crystal; space group; functional; result; measured
wurtzite FeN; P63mc; PBE; "ρ 6.11 g cm⁻³; signed distance to the hull of all other phases (positive above) 114 meV per atom; cohesive energy Ec 5.11 eV per atom; D(EF) 0.59 per eV per atom"; -
NaCoAs; P4/nmm; r2SCAN; "ρ 4.98 g cm⁻³; signed distance to the hull of all other phases (positive above) 19 meV per atom; cohesive energy Ec 3.22 eV per atom; D(EF) 0.64 per eV per atom"; -
monoclinic PSi; C2/m; HSE06; computed bandgap energy 1.6 eV; PSi (Cmc21): band gap 1.71 eV
cubic Br6CsTa; F-43m; r2SCAN+rVV10; "ρ 4.45 g cm⁻³; signed distance to the hull of all other phases (positive above) 31 meV per atom; cohesive energy Ec 3.59 eV per atom"; -
rhombohedral Cd2MgO6Te; R3; r2SCANh; computed bandgap energy 3.0 eV; -
tetragonal As2Ir2K; I4/mmm; r2SCAN; "ρ 8.79 g cm⁻³; cohesive energy Ec 4.71 eV per atom; D(EF) 0.25 per eV per atom"; -
NpRh2Al2; I4/mmm; PBE; average volume per atom 18 Å³/atom; -
rhombohedral Co7Ni2Y3; R3m; r2SCAN; "ρ 7.61 g cm⁻³; cohesive energy Ec 4.69 eV per atom; D(EF) 0.867 per eV per atom"; -
monoclinic Ag4HgO4Pb; C2; r2SCAN+rVV10; E_form -0.4 eV per atom; -
tetragonal F4PdTl2; P4/mmm; r2SCAN; "ρ 6.81 g cm⁻³; cohesive energy Ec 3.40 eV per atom"; -
monoclinic S2Ti; P21/m; PBE; "ρ 3.22 g cm⁻³; signed distance to the hull of all other phases (positive above) 97 meV per atom; cohesive energy Ec 5.01 eV per atom"; "S2Ti (CdI2 type, P-3m1): cohesive energy 326.2 kcal/mol; S2Ti (P-3m1): density 3.22 g/cm³ (approximate)"
cubic AlLa2Mn; Fm-3m; r2SCAN; "ρ 5.33 g cm⁻³; cohesive energy Ec 3.80 eV per atom; D(EF) 0.599 per eV per atom"; -
M-type LuTaO4; C2/c; PBEsol, quasi-harmonic to first order; "PBEsol coefficient of linear thermal expansion (CLTE) at 300 K, averaged over the three axes 7.3 ppm/°C; average linear thermal expansion coefficient from 300 to 1000 K calculated with PBEsol 8.5 ppm/°C; average Grüneisen parameter at 300 K (PBEsol) 1.35; PBEsol thermal pressure coefficient at 300 K 3.63 MPa/K"; -
rhombohedral Be2Co5Mn; R-3m; r2SCAN; computed bandgap energy 0.0 eV; -
Li2AgAl; F-43m; r2SCAN; "ρ 4.00 g cm⁻³; signed distance to the hull of all other phases (positive above) -11 meV per atom; cohesive energy Ec 2.63 eV per atom; D(EF) 0.31 per eV per atom"; -
tetragonal Cu2MgSiTe4; I-4; HSEsol; "computed smallest direct gap 1.64 eV; ρ 5.26 g cm⁻³; signed distance to the hull of all other phases (positive above) 16 meV per atom"; -